Computed values

At the DFT (PBEsol) level, the (10$\bar{1}$0) surface of Sr$_{2}$Ni$_{3}$ (P$\bar{3}$m1, trigonal) (film thickness 14.0 Å) shows a density of states within about 0.2 eV of the Fermi energy of 1.093 states/eV per atom.
At the MACE-MPA-0 (machine-learned potential) level, a neutral Vac$_{\mathrm{Si}}$ center in V$_{4}$C$_{2}$Si (Cmcm, orthorhombic) (pure-element reservoirs, 42-atom supercell) shows a defect formation enthalpy ΔH$_{f}$ of 1.96 eV.
According to vdW-DF-cx+SOC, the (1 0 0) surface of CsCo$_{2}$S$_{2}$ (I4/mmm, tetragonal) (film thickness 3.7 Å) has a work function φ of 4.21 eV.
At the DFT (PBEsol) level, BaPdNiZn (R3m, rhombohedral) shows a calculated band gap of 0.00 eV.
According to MS2, SnPb3 (I-42d) has a formation energy of 0.08 eV/atom.
According to HSE06 hybrid DFT, the (11$\bar{2}$0) surface of RbGeO$_{6}$I (P312, trigonal) (film thickness 5.1 Å) has a mean distance to the closest neighbouring atom of 1.868 Å, a z$_{max}$ − z$_{min}$ of the slab's atomic positions of 4.683 Å and a minimum distance between any two atoms of 1.647 Å.
At the r2SCAN+SOC level, the (1 0 0) surface of ordered Cd$_{0.4}$Hg$_{0.4}$Zn$_{0.2}$S (I$\bar{4}$m2, tetragonal) (film thickness 8.1 Å) (remark: doubtful: it includes the strain energy of another functional's geometry) shows a γ$_{surf}$ of 0.37 J/m^2.
According to N12, the (0 0 1) surface of YMoN$_{3}$ (C2/c, monoclinic) (film thickness 11.5 Å) has an ionization potential (IP) of 5.41 eV.
According to HSE06 hybrid DFT, the (1 1 0) surface of Cu$_{2}$SiS$_{3}$ (Cmc2$_{1}$, orthorhombic) (film thickness 5.4 Å) has an electron affinity (EA) of 4.03 eV.
At the r2SCAN meta-GGA level, a neutral V$_{\mathrm{Mo}}$ center (site 2 of 2) in ZrMoN$_{2}$ (R$\bar{3}$, rhombohedral) (48-atom host supercell) (remark: doubtful: a reported test of magnetic order or of stability may not show what is said of it) shows a density of states within about 0.4 eV of the Fermi energy of 0.318 states/eV per atom.
According to HSE06 hybrid DFT, a Li$_{\mathrm{V}}$ center in corundum-type V$_{2}$O$_{3}$ (1 of 16 replaced) has a density of states within about 0.4 eV of the Fermi energy of 0.053 states/eV per atom, a spin polarization near E$_{F}$ of 100 %, a total spin moment per cell of 28 μ_B and a largest local magnetic moment (spin contribution) of 1.695 μ_B.
According to r2SCAN meta-GGA, the (1 0 0) surface of TaW$_{4}$ (I4/m, tetragonal) (film thickness 7.1 Å) has a mean distance to the closest neighbouring atom of 2.652 Å, a z$_{max}$ − z$_{min}$ of the slab's atomic positions of 5.895 Å and a minimum distance between any two atoms of 2.581 Å.
At the HSE06 hybrid DFT level, CaZn (R$\bar{3}$m, rhombohedral) shows a density of states within about 0.4 eV of the Fermi energy of 0.605 states/eV per atom.
According to r2SCAN meta-GGA, a neutral V$_{\mathrm{P}}$ center (site 1 of 3) in Al$_{4}$B$_{3}$P$_{3}$As$_{4}$ (R3m, rhombohedral) (pure-element reservoirs, 56-atom supercell) has a defect formation enthalpy ΔH$_{f}$ of 3.99 eV.
According to HISS+SOC, ordered GaP$_{0.5}$As$_{0.5}$ (P$\bar{1}$, triclinic) has a calculated band gap of 0.00 eV. In experiments on GaP0.5As0.5 (alloy, F-43m), the band gap is 2.0 eV (300 K).
According to PET-OMat-S (machine-learned potential), Sc$_{2}$Ge$_{2}$Se$_{5}$ (Cm, monoclinic) has a formation energy of -1.00 eV/atom.
At the GLLB-SC level, Ba₆SbAsCl₂Br₄ (I4/mmm, #139) shows a directionally averaged hole effective mass (harmonic mean) of 0.399 mₑ.
At the MS1 level, VF3 (Pm-3m) shows a density of states within about 0.4 eV of the Fermi energy of 0.606 states/eV per atom, a spin polarization near E$_{F}$ of 100 % and a largest local magnetic moment (spin contribution) of 1.909 μ_B.
At the DFT-LDA level, a neutral V$_{\mathrm{Cl}}$ center in Sb$_{3}$O$_{4}$Cl (P2/c, monoclinic) (32-atom host supercell) shows a total spin moment per cell of 1 μ_B and a largest local magnetic moment (spin contribution) of 0.383 μ_B.
According to WC, a (110) film of CaHg (about 10 Å thick) has a density of states within about 0.2 eV of the Fermi energy of 0.752 states/eV per atom.
According to r2SCAN+D3(BJ)+SOC, LaPd9In2 (P4/mmm) has a density of states within about 0.4 eV of the Fermi energy of 0.593 states/eV per atom.
At the r2SCAN meta-GGA level, a neutral Te vacancy in Cu3SiTe4 (I-42m) (32-atom cell) shows an average nearest-neighbor outward relaxation at the defect site of 0.413 Å and a maximum host-atom displacement Δr$_{max}$ of 0.620 Å.
At the HSE06 hybrid DFT level, a neutral V$_{\mathrm{Ir}}$ center in IrB$_{3}$ (P$\bar{6}$m2, hexagonal) (72-atom host supercell) shows a density of states within about 0.4 eV of the Fermi energy of 0.280 states/eV per atom.
At the optPBE-vdW level, a Sn$_{\mathrm{Ca}}$ center in K2NiF4-type Ca$_{2}$SiO$_{4}$ (1 of 10 replaced) shows a ΔE$_{sub}$ of 5.24 eV.